Compound & Symmetry & Case & Method & Remark & Result & lab value \\
\hline
monoclinic Sr2BiCdO6 & P21/c, No. 14 & - & r²SCAN, from the Fermi surface & - & mean plasma frequency 1.30 eV & - \\
tetragonal ZrTiO4 (zirconium titanate) & I41/amd, No. 141 & - & r²SCAN+U & - & highest vibration at Γ, without the longitudinal shift 911 cm⁻¹; share of the strongest infrared line in the strength of all 46 %; strength of the strongest infrared line 3935 km/mol per formula unit; strength per volume of all the infrared lines 114.55 km/mol per Å³; frequency of the strongest infrared line 674 cm⁻¹ & ZrTiO4 (zirconium titanate, Zr/Ti disordered, Pbcn): highest zone-centre phonon = 790 cm⁻¹ (powder, Raman spectroscopy) \\
Ba2PbTiO6 & Amm2 & (010) surface & r2SCAN meta-GGA & - & surface energy 0.90 J/m2 & - \\
orthorhombic Ag2Hg2GeO4 & I222, No. 23 & - & HSEsol & - & calculated band gap 1.08 eV & - \\
monoclinic AlSiAsO5 & C2/c, No. 15 & - & r2SCAN meta-GGA & - & formation energy -2.54 eV/atom & - \\
rhombohedral InAlSe3 & R3m, No. 160 & - & r²SCAN+rVV10 & - & formation energy -0.82 eV/atom & - \\
orthorhombic ErWB4 & Pbam, No. 55 & - & r2SCAN meta-GGA & without scattering by electrons; metallic, and in good metals electrons carry most of the heat; the lattice part leaves out scattering by electrons, so may be too high & lattice thermal conductivity along a at 300 K by the Boltzmann equation in r2SCAN 37.05 W/(m K); lattice thermal conductivity along b at 300 K by the Boltzmann equation in r2SCAN 27.82 W/(m K); lattice thermal conductivity along c at 300 K by the Boltzmann equation in r2SCAN 45.14 W/(m K); mean lattice thermal conductivity with one isotope of each element at 300 K by the Boltzmann equation in r2SCAN 39.51 W/(m K); lattice thermal conductivity in its best direction at 300 K by the Boltzmann equation in r2SCAN 45.14 W/(m K) & - \\
rhombohedral Sc2O3 (scandium oxide) & R-3c, No. 167 & - & r2SCAN meta-GGA & - & volume 11.7 Å³/atom & Sc2O3 (Ia-3): volume = 11.89 Å³/atom (296 K, diffraction) \\
hexagonal CsTi3GeBi4 & P6/mmm, No. 191 & - & r2SCAN meta-GGA & - & volume 30.5 Å³/atom & - \\
BaLa3SbSi3O13 & P21 & - & r2SCAN meta-GGA & - & volume 14.7 Å³/atom & - \\
monoclinic Cs2SnGeTe4 & P21/c, No. 14 & - & HSE06 hybrid DFT & - & calculated band gap 1.81 eV & - \\
rhombohedral Zr4Ti4Re (10-11) & R3, No. 146 & - & r2SCAN meta-GGA & - & surface energy 1.72 J/m2 & - \\